Calculations on AgIr₂Mg₆ in P3̄m1, trigonal with PBEsol yield a computed energy gap of 0.00 eV.
Calculations on LaCN2F in Cmcm with PBEsol yield a computed energy gap of 2.60 eV.
With r2SCAN+SOC, we obtain for Ag₅TiMg₄ in P4/mmm, tetragonal a computed energy gap of 0.00 eV.
With rev-vdW-DF2, we obtain for InGa3P4 in P3m1 (-1% biaxial strain in the (10-10) plane) a computed energy gap of 0.72 eV.
With SCAN0, we obtain for ordered RbKZnSn₀.₅Si₀.₅ in Amm2, orthorhombic a computed energy gap of 1.53 eV.
With ωB97X, we obtain for ordered Rb₀.₅K₀.₅HSO₃ in P1, triclinic (+3% uniaxial deformation along [001]) a computed energy gap of 11.46 eV.
Calculations on V₂Se₅ in Pmmn, orthorhombic with B3PW91 yield a computed energy gap of 1.33 eV.
Calculations on CmPd₃ in Pm3̄m, cubic with HSEsol yield a computed energy gap of 0.00 eV.
Calculations on GaAlPAs in P3m1 (-1.5% biaxial strain in the (0001) plane) with GW (G₀W₀@PBE) yield a computed energy gap of 1.59 eV.
Calculations on Sn3S3Se2Te in P3m1 (-1.6% biaxial strain in the (0001) plane) with BEEF-vdW yield a computed energy gap of 0.00 eV.
Calculations on Y3TaO7 in Cmcm (+2.25% shear strain between [001] and [100]) with HSE06 yield a computed energy gap of 5.11 eV.
With DSH, we obtain for Ag₂N₂C₂SO in Pm, monoclinic a computed energy gap of 4.31 eV.
With HSE06, we obtain for ordered FeSn₀.₈Si₀.₂ in P4/mmm, tetragonal a computed energy gap of 0.00 eV.
With evGW0@PBEsol, we obtain for CsCN₅O₂ in Cc, monoclinic a computed energy gap of 7.01 eV.
In experiments on TeO3 (R-3c), the optical gap is 3.1 eV (at an unstated temperature, by diffuse reflectance). Calculations on tellurium trioxide (TeO₃) in Ama2, orthorhombic with MN12-SX yield a computed energy gap of 3.01 eV.
With MS1, we obtain for Cs2CuTlF6 in Fm-3m a computed energy gap of 0.53 eV.